{"compound": "Cs2PdI2F4", "space_group": "C2/m", "system": "+0.5% uniaxial strain along [010]", "method": "DFT (PBE)", "remark": "doubtful: the cell may not be fully relaxed", "theoretical bandgap energy [eV]": 0.63}
{"compound": "NiO", "system": "sheet, +1.2% uniaxial strain in its plane, at right angles to a shortest lattice vector", "method": "DFT (PBEsol)", "magnetic moment per atom [Bohr magnetons per atom]": 0.54}
{"compound": "hcp elemental lithium", "space_group": "P63/mmc", "method": "PET-OMat-S (machine-learned potential)", "Voigt–Reuss–Hill shear modulus [GPa]": 4.31, "Young's modulus E in the Hill approximation [GPa]": 11.60, "structural energy difference ΔE relative to the bcc phase [meV/atom]": -0.44, "Poisson's ratio from the Hill-averaged bulk and shear moduli": 0.346, "aggregate compressional wave velocity V_P [km s⁻¹]": 5.657, "polycrystalline transverse sound velocity [km s⁻¹]": 2.741, "measured": "Li (Im-3m): Poisson's ratio = 0.381 (acoustic pulse-echo), transverse speed of sound = 2820 m/s (at 12 MHz); Li (bcc, Im-3m): shear modulus = 4.3 GPa, Young's modulus = 11 GPa (298 K), longitudinal speed of sound = 6030 m/s (293 K)"}
{"compound": "monoclinic TaNb2CN2", "space_group": "C2/m", "system": "at 4 GPa", "method": "DFT (PBE)", "lattice parameter a [Å]": 16.34, "b [Å]": 3.121, "c-axis lattice parameter [Å]": 5.399, "crystallographic density D_x [g/cm³]": 10.39, "average nearest-neighbor distance [Å]": 2.199, "d_min(C–first shell) [Å]": 2.181}
{"compound": "PtSe2", "system": "sheet, -0.5% uniaxial strain in its plane, at right angles to a shortest lattice vector", "method": "PET-OMAD-S (machine-learned potential)", "remark": "without LO-TO splitting", "top zone-centre optical mode [cm-1]": 237}
{"compound": "trigonal Ti3Pt3Ge2Si", "space_group": "P3m1", "system": "-1% biaxial strain in the (0001) plane", "method": "PET-OMat-S (machine-learned potential)", "volume per atom [Å³/atom]": 17.4}
{"compound": "PbSiAs2", "space_group": "R3m", "method": "rev-vdW-DF2", "density of states within about 0.2 eV of the Fermi energy [states/eV per atom]": 0.146}
{"compound": "tetragonal H4GaNF4", "space_group": "I4/mcm", "method": "PBEsol+D3(BJ)", "remark": "doubtful: it includes the strain energy of another functional's geometry", "E_f [eV/atom]": -1.65}